Computed values

DFT (PBEsol) predicts that MoNbTa in Imma, orthorhombic (lattice fixed to that of ZrNbMo) has an electron-phonon resistivity at 300 K of 20.5 μΩ·cm.
DFT (r2SCAN) predicts that M-YTaO4 in C2/c (at 4.5 GPa) has a volume per atom of 11.9 Å^3/atom. In experiments on YTaO4 (P2/c) at ambient pressure, the volume is 12.21 Å³/atom (diffraction).
HLE16 gives AsBaCs in P4/nmm, tetragonal an average high-frequency dielectric constant of 4.832 and a long-wavelength refractive index n_∞ averaged over polarisation directions of 2.198.
SevenNet-l3i5 (machine-learned potential) gives C3TiVW in P3m1, trigonal a c44 of 169.0 GPa, a Poisson's ratio (Hill) of 0.313, a polycrystalline longitudinal sound velocity of 7.484 km/s, an aggregate shear-wave velocity V_S of 3.901 km/s and a Debye temperature (elastic) of 605.6 K.
mTASK predicts that Na2O4PTl in Imm2, orthorhombic has a hole effective mass (harmonic mean over directions) of 1.190 m_0.
DFT-LDA gives Ge3S4Se4Si in P1, triclinic an electron band mass of 0.71 m_0.
EAM (force field) gives AlFe2Zr2 in Immm, orthorhombic a volume per atom of 16.6 Å^3/atom.
DFT (PBEsol) gives GaH6Y in R-3m, rhombohedral (biaxial ε_∥ = +1%, (0001) plane) a lowest optical phonon frequency at Γ (imaginary shown as negative) of 117.9 cm^-1.
DFT (r2SCAN) gives AgO2Sr in C2/m, monoclinic (-1.2% uniaxial strain parallel to [001]) (remark: without LO-TO splitting) an ω_max(Γ) of 520 cm^-1.
hybrid DFT (HSE06) gives Al3Mo4 in I4/mmm, tetragonal a computed band gap of 0.00 eV.
MACE-MPA-0 (machine-learned potential) gives AgB2LiSe4 in I-4, tetragonal a lowest optical phonon frequency at Γ (imaginary shown as negative) of 62.64 cm^-1.
AM05 predicts that CdCl6GeK2 in R3, rhombohedral has a volume per atom of 27.6 Å^3/atom.